First-principles data

- BaHgGe2O6 in P-1: DFT (r2SCAN) volume 15 Å³ per atom
- Al2SiO5 in C2/m: DFT (r2SCAN) volume 9 Å³ per atom [observed: Al2SiO5 (P-1): volume 9.19 Å³/atom (diffraction)]
- Fe5Pd6Pt7 in Pmm2: DFT (r2SCAN) volume 14 Å³ per atom
- IrAsS3 in Pnma: r2SCAN+rVV10 volume 21 Å³ per atom
- tantalum silicide (Ta4Si) in P2/c: DFT (r2SCAN) volume 17 Å³ per atom
- Ca3N2 (calcium nitride) in I4/m: DFT (r2SCAN) volume 24 Å³ per atom
- La2Pd17 in R-3m: DFT (r2SCAN) volume 17 Å³ per atom
- nickel platinum sulfide (NiPtS2) in Pm: r2SCAN+rVV10 volume 16 Å³ per atom
- Mg-Nb-W compound Mg2Nb3W5 in Cmme: DFT (r2SCAN) volume 17 Å³ per atom
- Fe6TeO12 in R-3: DFT (r2SCAN) volume 10 Å³ per atom
- NaMn2Ge2 in I4/mmm: DFT (r2SCAN) volume 19 Å³ per atom
- barium copper oxide (Ba3Cu2O5) in Cm: DFT (r2SCAN) volume 17 Å³ per atom
- TiNb4Te2S6 in P63/mmc: DFT (PBEsol) volume 19 Å³ per atom
- BaZnSb2O5 in C2/c: DFT (r2SCAN) volume 19 Å³ per atom
- In2WN2 in R-3m: DFT (r2SCAN) volume 16 Å³ per atom
- Sr-Ag-Al compound SrAgAl in C2/m: DFT (r2SCAN) volume 25 Å³ per atom